Simulation summary

## NiAs-type MgTe (P63/mmc), +1% biaxial strain in the (0001) plane
DFT (r2SCAN) results
calculated min. direct gap: 2.478 eV
measured: unstrained MgTe (F-43m): band gap = 3.5 eV (quoted in the Experimental column of Table 1)

## LiSr2AgAs2 (P-6m2)
HSEsol results
calculated min. direct gap: 0.885 eV

## LuSbI6 (C2)
RS-DDH results
calculated min. direct gap: 3.603 eV

## CoBiS (Pmn2_1), +1.5% equibiaxial strain in (010)
hybrid DFT (HSE06) results
remark: doubtful
calculated min. direct gap: 0.636 eV

## ScMg3AlO6 (R3m)
GW (G0W0@PBEsol) results
calculated min. direct gap: 5.552 eV

## CsKCd2SPo2 (Cm)
hybrid DFT (HSE06) results
calculated min. direct gap: 1.672 eV

## YLiSe2 (P-3m1)
DFT (LDA) results
calculated min. direct gap: 1.920 eV

## KRbNaBiF6 (F-43m), on the lattice of KRbNaInF6
r2SCAN+D3(BJ) results
calculated min. direct gap: 5.537 eV

## In4AlSb3As2 (Imm2), with the lattice vectors of Ga4AlSb3As2
hybrid DFT (HSE06) results
calculated min. direct gap: 1.393 eV

## MgCd3Te4 (R3m)
DFT (PBEsol) results
calculated min. direct gap: 0.929 eV

## GaN (P6_3/mmc)
WC results
calculated min. direct gap: 1.693 eV
measured: GaN (wurtzite, P63mc): band gap = 3.51 eV (2 K)

## Mg2Pb2SSe3 (P3m1)
PBE0 results
calculated min. direct gap: 2.919 eV